Simulation summary

Formula & Symmetry & Case & measured & Theory & Remark & Result \\
\hline
cubic MoTa$_3$C$_4$ & Pm-3m, cubic & - & - & AM05 & - & VRH Poisson's ratio 0.233; aggregate compressional wave velocity V$_P$ 7.013 km/s; shear sound speed (polycrystalline) 4.136 km/s; Debye temperature from elastic constants 618.6 K \\
niobium disulfide & - & isolated sheet & - & DFT (PBEsol) & - & electronic density of states near the Fermi level (within about 0.2 eV) 0.853 states/eV per atom; mean 2D Young's modulus 93.63 N/m \\
monoclinic ordered Sn$_{0.5}$Ge$_{0.5}$S$_{0.5}$Se$_{0.5}$ & Pm, monoclinic & +2% (001) biaxial strain & - & DFT (PBEsol) & - & m$_e$* 0.37 m0 \\
CsRbTeI6 & F-43m & - & - & SCAN & - & theoretical electronic band gap 1.38 eV \\
TiRu2In & P4/mmm & - & - & PET-MAD-S 1.6 (machine-learned potential) & - & isotropic shear modulus μ (Hill approximation) 84.24 GPa; modulus of elasticity (Hill average) 217.3 GPa; c$_{11}$ 343.4 GPa; c$_{12}$ 89.71 GPa; c$_{13}$ 100.9 GPa; c$_{33}$ 284.2 GPa \\
t-selenium & - & +3% (0001) biaxial strain & - & MACE-MPA-0+D3(BJ) (machine-learned potential) & - & lowest ω$_{opt}$(Γ) (< 0 if imaginary) 76.65 cm⁻¹ \\
orthorhombic ordered SnW$_{0.5}$Mo$_{0.5}$S$_4$ & Pmm2, orthorhombic & -4.5% (100) biaxial strain & - & DFT-LDA & - & theoretical electronic band gap 0.00 eV \\
wurtzite CdTe & P63mc & - & CdTe (P63mc): band gap 1.47 eV (film, UV-Vis absorption) & HSE06@PBE & - & theoretical electronic band gap 1.48 eV \\
tetragonal NbKO$_2$S & P4mm, tetragonal & +3% (001) biaxial strain & - & DFT (PBE) & - & lowest ω$_{opt}$(Γ) (< 0 if imaginary) -177.2 cm⁻¹; ε$_∞$ (isotropic average) 4.950; orientationally averaged refractive index in the long-wavelength limit 2.225 \\
cubic ordered Sn$_{0.625}$Si$_{0.375}$ & P-43m, cubic & - & - & PET-OMat-S (machine-learned potential) & - & lowest ω$_{opt}$(Γ) (< 0 if imaginary) 53.57 cm⁻¹ \\
trigonal hafnium oxide & P3$_1$21, trigonal & - & HfO2 (P21/c): volume 11.53 Å³/atom (diffraction) & DFT (PBEsol) & - & cell volume per atom 24.3 Å^3/atom \\
monoclinic ordered Sn$_{0.5}$Si$_{0.5}$O$_2$ & C2, monoclinic & - & - & PBEsol0 & - & theoretical electronic band gap 5.35 eV \\
tetragonal Al$_2$GaScP$_4$ & P4/mmm, tetragonal & - & - & r2SCAN meta-GGA & - & cell volume per atom 17.0 Å^3/atom \\
Pd4Se3S5 & R3 & +3% biaxial strain in the (10-10) plane, other dimensions held & - & r2SCAN meta-GGA & - & electronic density of states near the Fermi level (within about 0.4 eV) 0.581 states/eV per atom; mean in-plane stress (negative in compression) 5.282 GPa \\
trigonal Ga$_2$InSc$_3$N$_6$ & P3m1, trigonal & -1.2% (0001) biaxial strain & - & r2SCAN meta-GGA & - & energy relative to the unstrained structure 5.081 meV atom⁻¹; mean in-plane stress (negative in compression) -6.357 GPa \\
orthorhombic GeSi$_2$O$_6$ & C222, orthorhombic & under an applied pressure of 8 GPa & - & DFT (PBE) & - & lattice parameter a 5.071 Å; b-axis length 8.751 Å; unit-cell parameter c 5.655 Å; mass density 2.975 g/cm³; average distance from each atom to its closest neighbor 1.617 Å; volume change -6.399 % \\
rhombohedral PbSiCTe & R3m, rhombohedral & - & - & MS2 & doubtful & direction-averaged hole mass m$_h$ (harmonic mean) 0.422 m0 \\
monoclinic Zn$_6$MgO$_7$ & Cm, monoclinic & +1% (001) biaxial strain & - & DFT (PBE) & - & direction-averaged hole mass m$_h$ (harmonic mean) 0.546 m0; energy relative to the unstrained structure 0.973 meV atom⁻¹; mean in-plane stress (negative in compression) 1.387 GPa \\
trigonal NbTaVC$_3$ & P3m1, trigonal & - & - & DFT-LDA & - & cell volume per atom 10.1 Å^3/atom \\
cubic SnAg$_2$Br$_6$ & Fm-3m, cubic & in the unit cell of K$_2$SnBr$_6$ & - & r²SCAN+D3(BJ) & - & theoretical electronic band gap 1.43 eV \\
orthorhombic zirconium disilicide & Fddd, orthorhombic & - & - & DFT (PBE) & - & electronic density of states near the Fermi level (within about 0.2 eV) 0.323 states/eV per atom \\
hexagonal scandium nitride & P6$_3$/mmc, hexagonal & - & ScN (Fm-3m): band gap 0.9 eV & GW (G0W0 from PBE) & - & theoretical electronic band gap 1.59 eV \\
CdI2-type ferrous chloride & - & - & FeCl2 (CdCl2 type, R-3m): density 3.16 g/cm³ (artificial material) & r²SCAN+rVV10 & - & mass density 3.433 g/cm³; average distance from each atom to its closest neighbor 2.450 Å; lattice parameter a 3.498 Å; unit-cell parameter c 5.787 Å; avg. NN distance at the Cl site (3 neighbors) 2.450 Å \\
HfOs & Pm-3m & - & - & rev-vdW-DF2 & without LO-TO splitting & ω$_{max}$(Γ) 154 cm⁻¹ \\